IrSiO4 in P1 by r2SCAN → mean atomic volume 11.7 Å³ per atom
TlRuO4 in P1 by r2SCAN → mean atomic volume 12.8 Å³ per atom
Ag2RhSiSe5 in P21/m by r²SCAN+rVV10 → mean atomic volume 22.7 Å³ per atom
trigonal ErEuCe₃N₅ in No. 164 by r2SCAN → mean atomic volume 15.9 Å³ per atom
orthorhombic Al₂Co in No. 70 by r2SCAN → mean atomic volume 13.5 Å³ per atom
Zn2MoSiN4 in P1 by r2SCAN → mean atomic volume 11.2 Å³ per atom
tetragonal BeLi₂Si₃ in No. 122 by r2SCAN → mean atomic volume 14.9 Å³ per atom
LiMn3AlO8 in R-3m by HSE06 → mean atomic volume 9.9 Å³ per atom
Cr2SnGe in P-3m1 by r2SCAN → mean atomic volume 20.8 Å³ per atom
rhombohedral AlFe₂C in No. 166 by PBEsol → mean atomic volume 10.3 Å³ per atom
monoclinic V₂Mg₃O₅ in No. 12 by HSE06 → mean atomic volume 9.5 Å³ per atom
ScGaHfO5 in Pm by r2SCAN → mean atomic volume 12.7 Å³ per atom
orthorhombic ScCu₃O₃ in No. 17 by r2SCAN → mean atomic volume 12.1 Å³ per atom
NaCoH4 in Cmcm by r2SCAN → mean atomic volume 7.9 Å³ per atom
monoclinic ZrZn₃O₅ in No. 7 by r2SCAN → mean atomic volume 12.5 Å³ per atom
rhombohedral SnMgSe in No. 166 by r²SCAN+rVV10 → mean atomic volume 29.7 Å³ per atom
triclinic CuLaBaF₇ in No. 1 by r2SCAN → mean atomic volume 14.5 Å³ per atom
cubic IrThRb₂O₆ in No. 225 by r2SCAN → mean atomic volume 15.2 Å³ per atom
FeGaGe2 in I4/mmm by r2SCAN → mean atomic volume 16.7 Å³ per atom
monoclinic AlPO₄ in No. 9 by r2SCAN → mean atomic volume 15.7 Å³ per atom; vs measured: AlPO4 (P3221): volume = 12.88 Å³/atom (298 K, diffraction)
monoclinic CrPt₃CuS₅ in No. 12 by r²SCAN+rVV10 → mean atomic volume 18.1 Å³ per atom
rhombohedral Mo₂InO₂ in No. 166 by r2SCAN → mean atomic volume 13.8 Å³ per atom
tetragonal InBaNaP₂ in No. 119 by HSEsol → mean atomic volume 24.4 Å³ per atom
rhombohedral Mg₂NBr in No. 166 by r2SCAN → mean atomic volume 15.2 Å³ per atom
triclinic IrN₂O₇ in No. 1 by r²SCAN+rVV10 → mean atomic volume 12.9 Å³ per atom
hexagonal Zn₂IrSb in No. 185 by r²SCAN+rVV10 → mean atomic volume 17.3 Å³ per atom
Ba4PtIr2O12 in C2/m by r2SCAN → mean atomic volume 13.9 Å³ per atom
orthorhombic Mg₃P₂O₈ in No. 64 by r2SCAN → mean atomic volume 9.8 Å³ per atom; vs measured: Mg3P2O8 (P21/c): volume = 10.99 Å³/atom (diffraction)
rhombohedral ZnSiSb₂ in No. 160 by r²SCAN+D4 → mean atomic volume 27.4 Å³ per atom
monoclinic CoMn₃P₃ in No. 6 by r²SCAN+rVV10 → mean atomic volume 12.4 Å³ per atom
orthorhombic Rh₂Mn₂S₅ in No. 60 by r²SCAN+rVV10 → mean atomic volume 17.6 Å³ per atom
tetragonal Mo₉Ge in No. 123 by r2SCAN → mean atomic volume 15.5 Å³ per atom